Task: estimate the BEEF-vdW result for BaSrMnTeO$_6$ (space group F$\bar{4}$3m) (remark: not the ground state).
Answer: net magnetic moment μ 0.50 Bohr magnetons per atom

Task: estimate the DFT (PBEsol) result for TiCrNiAl (space group F-43m).
Answer: net magnetic moment μ 0.27 Bohr magnetons per atom

Experimentally, unstrained Mn2CoAl (F-43m) has a saturation moment per atom of 0.5 μB (polycrystal, 5 K, SQUID magnetometry).
Q: What does r2SCAN meta-GGA give for Mn$_2$CoAl (space group F$\bar{4}$3m) (+1% strain along [001], no Poisson relaxation)?
A: The net magnetic moment μ is 2.00 Bohr magnetons per atom.

In the lab, MnCo2Al (Fm-3m) shows a saturation moment per atom of 0.99 μB (polycrystal, 5 K, SQUID magnetometry).
Task: estimate the HSE12s result for full-Heusler MnCo$_2$Al.
Answer: net magnetic moment μ 1.95 Bohr magnetons per atom

Task: estimate the r2SCAN+rVV10 result for PtNi$_2$Pb (space group I$\bar{4}$m2) (in the PtNi$_2$Ga lattice).
Answer: net magnetic moment μ 0.00 Bohr magnetons per atom

Q: What does OFR2 give for W3Mn (space group Fm-3m)?
A: The net magnetic moment μ is 0.35 Bohr magnetons per atom.

Task: estimate the rev-vdW-DF2+U result for ErFe₂Si₂ (space group I4/mmm) (+2% (001) biaxial strain, out-of-plane dimension fixed).
Answer: net magnetic moment μ 0.58 Bohr magnetons per atom

Q: What does rev-vdW-DF2 give for VSn2S2Se4 (space group P3m1)?
A: The net magnetic moment μ is 0.12 Bohr magnetons per atom.

Task: estimate the r2SCAN meta-GGA result for FeCo$_2$In$_3$Ga (space group C2/m) (remark: doubtful).
Answer: net magnetic moment μ 0.03 Bohr magnetons per atom

Task: estimate the DFT (PBEsol) result for Pt$_2$Pd$_2$CoNi$_3$ (space group C2/m).
Answer: net magnetic moment μ 0.70 Bohr magnetons per atom

Q: What does r2SCAN meta-GGA give for Pt$_7$Ni$_2$ (space group P$\bar{3}$1m) (pressurized to 2.5 GPa)?
A: The net magnetic moment μ is 0.44 Bohr magnetons per atom.

Task: estimate the HSE06 hybrid DFT result for SrCaIr$_2$Fe$_2$Sn$_4$ (space group C222) (remark: not the ground state).
Answer: net magnetic moment μ 0.70 Bohr magnetons per atom

Task: estimate the DFT (PBEsol) result for Ti$_4$NbCo$_5$ (space group P4/mmm).
Answer: net magnetic moment μ 0.18 Bohr magnetons per atom

Measurements on Mn3SnN (Pm-3m) find a saturation moment per atom of 0.396 μB (perovskite, ferromagnetic, per Mn atom).
Task: estimate the r2SCAN meta-GGA result for antiperovskite Mn$_3$SnN (space group Pm$\bar{3}$m).
Answer: net magnetic moment μ 2.09 Bohr magnetons per atom

Task: estimate the r2SCAN+rVV10 result for MnAg$_2$SnTe$_4$ (space group I$\bar{4}$2m).
Answer: net magnetic moment μ 0.62 Bohr magnetons per atom

Task: estimate the DFT-LDA result for Y$_3$Fe$_2$Mg (space group P4/mmm) (remark: doubtful).
Answer: net magnetic moment μ 0.00 Bohr magnetons per atom

Q: What does r2SCAN meta-GGA give for FePt2Ni (space group Cmmm)?
A: The net magnetic moment μ is 1.29 Bohr magnetons per atom.

Q: What does rVV10 give for beta-titanium tribromide (space group P6$_3$/mcm) (pressurized to 3 GPa) (remark: doubtful: the k-mesh, or the interpolation on it, may be too coarse)?
A: The net magnetic moment μ is 0.03 Bohr magnetons per atom.

Task: estimate the r2SCAN meta-GGA result for CsVSe$_2$ (space group C2/c).
Answer: net magnetic moment μ 0.50 Bohr magnetons per atom

Task: estimate the DFT (PBEsol) result for SrMoF$_6$ (space group R$\bar{3}$).
Answer: net magnetic moment μ 0.25 Bohr magnetons per atom

Q: What does WC give for Co$_5$In$_3$ (space group Im$\bar{3}$m)?
A: The net magnetic moment μ is 0.67 Bohr magnetons per atom.

Q: What does PBEsol+SOC give for Ce$_2$Zn$_2$Al$_4$SiGe (space group Amm2)?
A: The net magnetic moment μ is 0.07 Bohr magnetons per atom.

Q: What does PBEsol+SOC give for NbNiSi2 (space group P4/nmm)?
A: The net magnetic moment μ is 0.05 Bohr magnetons per atom.

Q: What does BEEF-vdW give for antiperovskite Mn₃AgN (space group No. 221) (remark: not the ground state)?
A: The net magnetic moment μ is 2.03 Bohr magnetons per atom.

Task: estimate the DFT (PBEsol) result for PdFeOTe (space group P4/nmm) (-0.5% uniaxial strain along [110]).
Answer: net magnetic moment μ 0.77 Bohr magnetons per atom

In the lab, unstrained Fe2CoSi (F-43m) shows a saturation moment per atom of 1.22 μB (polycrystal, 5 K, SQUID magnetometry at 5 T).
Task: estimate the SCAN result for inverse Heusler Fe$_2$CoSi (space group F$\bar{4}$3m) ((001) plane strained biaxially by +1.5%).
Answer: net magnetic moment μ 1.26 Bohr magnetons per atom

Task: estimate the DFT (PBEsol) result for CoPtAl2 (space group Pmc21) (on the lattice of CoCuAl2).
Answer: net magnetic moment μ 0.04 Bohr magnetons per atom

Q: What does DFT (PBEsol) give for Mg2Sc2MoWO8 (space group C2/m) (at 15 GPa) (remark: not the ground state)?
A: The net magnetic moment μ is 0.02 Bohr magnetons per atom.

Task: estimate the r2SCANh result for SrVF$_6$ (space group R$\bar{3}$m).
Answer: net magnetic moment μ 0.12 Bohr magnetons per atom

Q: What does PBEsol+SOC give for Fe$_2$Sb$_2$O$_7$ (space group C2/m) (remark: not the ground state)?
A: The net magnetic moment μ is 0.75 Bohr magnetons per atom.

Task: estimate the mBEEF result for Y$_2$FeZnO$_6$ (space group R$\bar{3}$) (in the La$_2$FeZnO$_6$ lattice).
Answer: net magnetic moment μ 0.30 Bohr magnetons per atom

Task: estimate the v2-sregTM result for Lu2Mn3NiSn4 (space group C222) (on the lattice of Lu2Mn3NiGe4).
Answer: net magnetic moment μ 0.49 Bohr magnetons per atom